Calculated properties

HSE06 predicts that orthorhombic MgMo2O5 (Cmcm) has a calculated band gap of 2.00 eV.

HSE06 predicts that rhombohedral Na2NiSn3O8 (R3m) has a calculated band gap of 3.65 eV.

r²SCAN predicts that Tb2TeS (R3m) (remark: 4f levels left out) has a calculated band gap of 0.00 eV.

r²SCAN+U+rVV10 predicts that cubic Cu5FeO8 (F-43m) has a calculated band gap of 0.14 eV.

HSE06 gives tetragonal NaAgAl2Se4 (I-4) a calculated band gap of 2.81 eV.

HSE06 gives BaAg2SiTe4 (I-42m) a calculated band gap of 0.61 eV.

HSE06 predicts that monoclinic BaRuO4 (P21/c) has a calculated band gap of 2.50 eV.

HSE06 gives monoclinic Sb4As2Se3 (C2/m) a calculated band gap of 0.00 eV.

Experiment gives VC0.5 (alloy, orthorhombic, Pbcn) a band gap of 0 eV (a metal, no gap). r²SCAN gives V2C (P-3m1) a calculated band gap of 0.00 eV.

HSE06 gives monoclinic Y2OSe2 (C2/m) a calculated band gap of 2.55 eV.

r²SCAN predicts that rhombohedral Sc4HfN4 (R-3m) has a calculated band gap of 0.00 eV.

r²SCAN gives tetragonal BaO2 a calculated band gap of 2.69 eV.

r²SCAN gives monoclinic InNb3O9 (P21) a calculated band gap of 3.28 eV.

In the lab, AgAlTe2 (I-42d) shows a band gap of 2.3 eV. r²SCAN gives AgAlTe2 (I-42d) a calculated band gap of 1.69 eV.

r²SCAN gives orthorhombic Ca3Ag3Al8 (Immm) a calculated band gap of 0.00 eV.

As measured, Li2HgGeSe4 (orthorhombic, Pmn21) has a band gap of 2.27 eV. HSE06 gives tetragonal Li2HgGeSe4 (I-42m) a calculated band gap of 1.89 eV.

HSE06 gives MgVO3 (Cmcm) a calculated band gap of 4.20 eV.

r²SCANh gives rhombohedral Ba2NF (R-3m) a calculated band gap of 1.80 eV.

r²SCAN gives Sr3Fe2O7 (I4/mmm) a calculated band gap of 0.00 eV.

r²SCAN predicts that tetragonal Ta5Mn3 (P4/mmm) has a calculated band gap of 0.00 eV.

r²SCAN gives orthorhombic Rh3AuZn4 (Pmmm) a calculated band gap of 0.00 eV.

HSE06 gives tetragonal Sr3Cu2Fe2O5S2 (I4/mmm) a calculated band gap of 2.32 eV.

As measured, CuInS2 (I-42d) has a band gap of 1.53 eV (chalcopyrite). HSE06 predicts that chalcopyrite CuInS2 has a calculated band gap of 1.29 eV.

Experiment gives B6As (R-3m) a band gap of 3.47 eV. an optimally tuned hybrid with spin-orbit coupling predicts that boron subarsenide (B6As) has a calculated band gap of 3.61 eV.

Measurements on ZnGa2GeN4 (alloy, P63mc) find a band gap of 3.02 eV. HSE06 predicts that ZnGa2GeN4 (I-42m) has a calculated band gap of 3.04 eV.

HSE06 gives orthorhombic GeAsSe (Pnna) a calculated band gap of 2.27 eV.

r²SCAN predicts that tetragonal Y15C19 (P4/mnc) has a calculated band gap of 0.00 eV.

r²SCAN gives BaMg2Cl6 (P-31m) a calculated band gap of 6.24 eV.

r²SCAN predicts that NbRuBe4 (F-43m) has a calculated band gap of 0.00 eV.

When SrAl2O4 (P21) is measured, the optical gap is 6.5 eV (onset of fundamental absorption in VUV spectra). HSE06 gives monoclinic SrAl2O4 (P21) a calculated band gap of 5.95 eV.

HSE06 predicts that hexagonal Na3Ca4(PO4)3(TeO3) (P63) has a calculated band gap of 6.26 eV.

HSE06 predicts that Br3Cl (Amm2) has a calculated band gap of 2.59 eV.